Simulation summary

| formula | space group | case | theory | remark | result | experiment |
|---|---|---|---|---|---|---|
| TaMoTe4 | P-6m2 | - | rev-vdW-DF2 | - | volume 26 Å³/atom | - |
| ZrTi3O8 | P1 | -1% biaxial strain in the (001) plane | DFT (PBE) | - | energy relative to the unstrained cell 1.695 meV/atom; mean in-plane stress, positive in tension -2.014 GPa | - |
| Sn3S2Se | Immm | -1% biaxial strain in the (100) plane | DFT (PBEsol) | - | energy relative to the unstrained cell 1.921 meV/atom; mean in-plane stress, positive in tension -1.127 GPa | - |
| Ca6N2SbAs | Fm-3m | +2.4% biaxial strain parallel to (110) | DFT (PBE) | - | energy relative to the unstrained cell 10.47 meV/atom; mean in-plane stress, positive in tension 3.059 GPa | - |
| CeYIr6B4 | P6/mmm | - | MACE-MPA-0 (machine-learned potential) | - | volume 14 Å³/atom | - |
| Cs2AuF4 | I4/mmm | -1.2% biaxial strain in the (001) plane | DFT (LDA) | - | theoretical band gap 0.0 eV | - |
| calcite-type zinc carbonate | - | - | WC | - | hole mass (harmonic mean over directions) 1.666 m_e | - |
| MgCd2ZnS4 | P3m1 | - | DFT (PBEsol) | - | hole mass (harmonic mean over directions) 0.443 m_e; shear modulus (Hill average) 19.48 GPa; Young's modulus (Hill average) 52.97 GPa; elastic constant C11 88.22 GPa; elastic constant C12 50.66 GPa | - |
| AuSbSe2 | P3m1 | - | DFT (PBEsol) | - | density 6.942 g/cm³; mean distance to the nearest neighbour 2.580 Å; lattice constant a 4.635 Å; lattice constant c 6.127 Å; mean distance from the Sb site to its 4 nearest neighbours 2.682 Å | - |
| wurtzite indium nitride | P63mc | (0001) biaxial strain, ε∥ = +1.5%, ε⊥ = 0 | DFT (PBEsol) | - | mean distance to the nearest neighbour 2.181 Å; shortest distance from In to its first shell of neighbours 2.181 Å; longest distance from In to its first shell of neighbours 2.184 Å | - |
| AuAg2In | Fm-3m | at p = 12 GPa | WC | - | density of states within about 0.2 eV of the Fermi level 0.241 states/eV per atom; mean Fermi velocity 14.47 10⁵ m/s | - |
| Ge5SiN8 | F-43m | - | PET-MAD-S 1.6 (machine-learned potential) | - | energy of formation -0.2 eV/atom | - |
| AlYO3 | P3m1 | - | MS2 | - | energy of formation -3.2 eV/atom | AlYO3 (perovskite, Pnma): formation enthalpy = -1813.4 kJ/mol (298 K) |
| Mg2SSe | Ima2 | - | DFT (PBE) | - | density 2.661 g/cm³; mean distance to the nearest neighbour 2.501 Å; lattice constant a 8.256 Å; lattice constant b 8.262 Å; lattice constant c 11.68 Å | - |
| AgLiTaNbO6 | R3 | - | SevenNet-l3i5 (machine-learned potential) | - | bulk modulus 99 GPa | - |
| ScVCu2 | P4/mmm | - | SevenNet-l3i5 (machine-learned potential) | - | volume 15 Å³/atom | - |
| Hf3BC2 | I4/mmm | at 12 GPa | rSCAN | - | density of states within about 0.2 eV of the Fermi level 0.245 states/eV per atom | - |
| MnNi2Al | Fm-3m | - | DFT (PBEsol) | - | net moment 1.0 μB/atom | - |
| TaSi3C4 | P3m1 | ε_[0001] = -0.8%, uniaxial | GFN1-xTB (tight binding) | - | theoretical band gap 0.0 eV | - |
| MgRuO3 | Pnma | - | MACE-MPA-0 (machine-learned potential) | - | shear modulus (Hill average) 57.31 GPa; Young's modulus (Hill average) 155.4 GPa; energy relative to the R-3 structure -9.91 meV/atom; Poisson's ratio (Hill average) 0.356; longitudinal speed of sound in a polycrystal 6.781 km/s; transverse speed of sound in a polycrystal 3.208 km/s | - |
| dolomite-type CaB2SnO6 | - | at p = 6 GPa | DFT (PBEsol) | without LO-TO splitting | top optical phonon 1252 cm-1 | - |
| CoPt2RuSi4 | Pm | - | DFT (r2SCAN) | - | density of states within about 0.2 eV of the Fermi level 0.175 states/eV per atom; spin polarisation near the Fermi level 20.80 %; largest spin moment on one atom 0.267 μB | - |
| AsF5 | I4/m | - | SevenNet-l3i5+D3(BJ) (machine-learned potential) | - | volume 14 Å³/atom | AsF5 (P63/mmc): volume = 15.42 Å³/atom (diffraction) |
| Cd10SSe9 | Cm | +1.5% shear, axes [010] and [100] | DFT (PBEsol) | - | mean distance to the nearest neighbour 2.609 Å; shortest distance from S to its first shell of neighbours 2.532 Å; longest distance from S to its first shell of neighbours 2.563 Å | - |
| Mg3ZnO4 | R-3m | - | SevenNet-l3i5 (machine-learned potential) | - | energy of formation -2.4 eV/atom | - |
| TiWAl2 | P4/mmm | - | PET-OMat-S (machine-learned potential) | - | energy of formation -0.1 eV/atom | - |
| 1T-tantalum diselenide | - | -2.25% biaxial strain parallel to (0001) | PBE+D3(BJ) | without LO-TO splitting | top optical phonon 277 cm-1 | - |
| Mo3CrN4 | P-6m2 | (0001) biaxial strain, ε∥ = +1.6%, ε⊥ = 0 | r2SCAN+SOC | - | density of states within about 0.2 eV of the Fermi level 0.535 states/eV per atom; energy relative to the unstrained cell 12.06 meV/atom; mean in-plane stress, positive in tension 12.15 GPa | - |
| PbAl2TiO6 | I-42m | at p = 20 GPa | AM05 | - | hole mass (harmonic mean over directions) 0.725 m_e | - |
| Pb2SnTiO6 | P4/mmm | - | PW91 | - | theoretical smallest direct gap 1.863 eV | - |
| RuRh | P2/m | +1.5% biaxial strain parallel to (010) | DFT (PBE) | - | density of states at the Fermi level 1.155 states/eV per atom; energy relative to the unstrained cell 10.85 meV/atom; mean in-plane stress, positive in tension 8.118 GPa | - |
| pyrite-type ruthenium disulfide | Pa-3 | - | HSE06@PBE | - | theoretical smallest direct gap 1.999 eV | smallest direct gap = 1.85 eV |